DFT results

We ran r2SCAN+D3(BJ) on Al<sub>2</sub>Ge<sub>4</sub>O<sub>11</sub> (space group P-1, #2) (+1% uniaxial deformation along [010], cell otherwise fixed) and found that its calculated minimum vertical band gap is 2.899 eV.
We ran PBE on cubic SrTiO3 (space group Pm-3m) (remark: doubtful) and found that its hole effective mass (harmonic mean over directions) is 1.177 mₑ.
When HfPd2Te4Se2 (space group P3m1) (+1.6% biaxial strain in the (0001) plane) is calculated with PBE+D3(BJ), the volume is 24.3 Å3/atom.
We ran PBE on Mg<sub>2</sub>F<sub>3</sub>Cl (space group R3m, #160) (under 2 GPa) and found that its lattice parameter a is 3.351 Å, its unit-cell edge length c is 24.29 Å, its volumetric mass density is 2.974 g/cc, its mean nearest-neighbour distance is 2.143 Å and its mean distance between the Mg site and its first-shell neighbors is 2.148 Å.
We ran r2SCAN on Al<sub>4</sub>NPAs<sub>2</sub> (space group Cm, #8) (under biaxial strain of +3% in the (001) plane, other dimensions fixed) and found that its energy difference ΔE with respect to the unstrained lattice is 20.55 meV/atom and its average of the two in-plane principal stresses (tension taken as positive) is 5.598 GPa.
We ran PET-OMat-S (machine-learned potential) on Pt<sub>6</sub>TiSi<sub>2</sub> (space group P-6, #174) (under 9 GPa) and found that its volume is 14.6 Å3/atom.
We ran PET-OMat-S (machine-learned potential) on Co<sub>4</sub>GeSi<sub>3</sub> (space group R3, #146) and found that its volume is 11.3 Å3/atom.
When ThCr2Si2-type KNi<sub>2</sub>Se<sub>2</sub> (under 4.5 GPa) is calculated with PBE, the calculated VBM–CBM gap is 0.00 eV. Experimentally, KNi2Se2 (I4/mmm) at ambient pressure has a band gap of 0 eV (a metal, no gap).